Calculated properties

KNa2LaI6 [R3], +1.5% biaxial strain in the (0001) plane, other dimensions held | r²SCAN (remark: without LO-TO splitting) | highest-frequency Γ mode without LO–TO splitting: 144 cm-1
TaNi5 [F-43m] | LDA (remark: without LO-TO splitting) | highest-frequency Γ mode without LO–TO splitting: 482 cm-1
Al3GaSb4 [#38] | GGA-PBEsol (remark: without LO-TO splitting) | highest-frequency Γ mode without LO–TO splitting: 331 cm-1
cubic FeSrO3, (110) biaxial strain, ε = -3% | SevenNet-0 (machine-learned potential) (remark: without LO-TO splitting) | highest-frequency Γ mode without LO–TO splitting: 534 cm-1; vs experiment: unstrained FeSrO3 (cubic perovskite, Pm-3m): highest zone-centre phonon 559 cm⁻¹ (300 K, far-infrared ellipsometry)
GaCu3 [Pm-3m] | PET-OMAD-S (machine-learned potential) (remark: without LO-TO splitting) | highest-frequency Γ mode without LO–TO splitting: 224 cm-1
AgMn2InTe4 [I-42m], +1.5% biaxial strain in the (001) plane | r²SCAN (remark: without LO-TO splitting) | highest-frequency Γ mode without LO–TO splitting: 186 cm-1
Pt2B [#194] | rev-vdW-DF2 (remark: without LO-TO splitting) | highest-frequency Γ mode without LO–TO splitting: 527 cm-1
ZnNiRhSc [#216] | HSEsol (remark: without LO-TO splitting) | highest-frequency Γ mode without LO–TO splitting: 263 cm-1
ZrTeHBr [R3m] | rVV10 (remark: without LO-TO splitting) | highest-frequency Γ mode without LO–TO splitting: 1015 cm-1
PbPt4 [#87] | vdW-DF-cx (remark: without LO-TO splitting) | highest-frequency Γ mode without LO–TO splitting: 149 cm-1
Ga3AsSb2 [Pmm2] | GGA-PBEsol (remark: without LO-TO splitting) | highest-frequency Γ mode without LO–TO splitting: 241 cm-1
MgCuP [P63mc] | LDA (remark: without LO-TO splitting) | highest-frequency Γ mode without LO–TO splitting: 337 cm-1
CaBa2Te3 [#164] | GGA-PBEsol (remark: without LO-TO splitting) | highest-frequency Γ mode without LO–TO splitting: 186 cm-1
NiV4 [#12], (001) biaxial strain, ε = -3% | GGA-PBEsol (remark: without LO-TO splitting) | highest-frequency Γ mode without LO–TO splitting: 293 cm-1
Al5P4As [#119], ε_[100] = -3.6%, uniaxial | r²SCAN (remark: without LO-TO splitting) | highest-frequency Γ mode without LO–TO splitting: 495 cm-1
NSe2O [P-1], at 1 GPa | r2SCAN+D3(BJ) (remark: without LO-TO splitting) | highest-frequency Γ mode without LO–TO splitting: 851 cm-1
Zr3Mg [#139], (001) biaxial strain, ε = +0.75% | EAM (force field) (remark: without LO-TO splitting) | highest-frequency Γ mode without LO–TO splitting: 301 cm-1
VNi2AgS4 [#111], uniaxial strain ∥ [110]: +2.4%, transverse dimensions constant | MACE-MPA-0 (machine-learned potential) (remark: without LO-TO splitting) | highest-frequency Γ mode without LO–TO splitting: 369 cm-1
In5PAs2Sb2 [Imm2] | PET-OMat-S (machine-learned potential) (remark: without LO-TO splitting) | highest-frequency Γ mode without LO–TO splitting: 288 cm-1
Al2GaN3 [#44], uniaxial strain ∥ [001]: +1.5%, transverse dimensions constant | GGA-PBEsol (remark: without LO-TO splitting) | highest-frequency Γ mode without LO–TO splitting: 704 cm-1
Ta2NbWRu2 [Cmmm], +3% uniaxial strain along [001] | GGA-PBEsol (remark: without LO-TO splitting) | highest-frequency Γ mode without LO–TO splitting: 240 cm-1
Zn3BeSe4 [#6], (010) biaxial strain, ε = +2.4% | r²SCAN (remark: without LO-TO splitting) | highest-frequency Γ mode without LO–TO splitting: 443 cm-1
NiPtIr2 [#119], +1.5% biaxial (001) strain at constant perpendicular cell length | HSE (remark: without LO-TO splitting) | highest-frequency Γ mode without LO–TO splitting: 224 cm-1
LiAlS2 [R-3m] | r2SCAN+D4 (remark: without LO-TO splitting) | highest-frequency Γ mode without LO–TO splitting: 620 cm-1
Ga2Hg2Se3Te [#160] | r2SCAN+D3(BJ) (remark: without LO-TO splitting) | highest-frequency Γ mode without LO–TO splitting: 266 cm-1
AsO2 [#229] | r2SCAN+D3(BJ) (remark: without LO-TO splitting) | highest-frequency Γ mode without LO–TO splitting: 650 cm-1
L12 CoNi3, (001) biaxial strain, ε = +2.4% | LDA (remark: without LO-TO splitting) | highest-frequency Γ mode without LO–TO splitting: 295 cm-1
Ga2MnBaGe [#123] | WC (remark: without LO-TO splitting) | highest-frequency Γ mode without LO–TO splitting: 337 cm-1
AlTi2LaC [#123] | r²SCAN (remark: doubtful: the cells may be in different spin or electronic states, so their differences needn't come from the stated change; without LO-TO splitting) | highest-frequency Γ mode without LO–TO splitting: 548 cm-1
GaCdInF6 [#149] | PET-MAD-S 1.6 (machine-learned potential) (remark: without LO-TO splitting) | highest-frequency Γ mode without LO–TO splitting: 503 cm-1
VAu3Te4 [#215] | LDA (remark: without LO-TO splitting) | highest-frequency Γ mode without LO–TO splitting: 243 cm-1
CV2 [#164], ε_[0001] = +3%, uniaxial | HSE (remark: without LO-TO splitting) | highest-frequency Γ mode without LO–TO splitting: 698 cm-1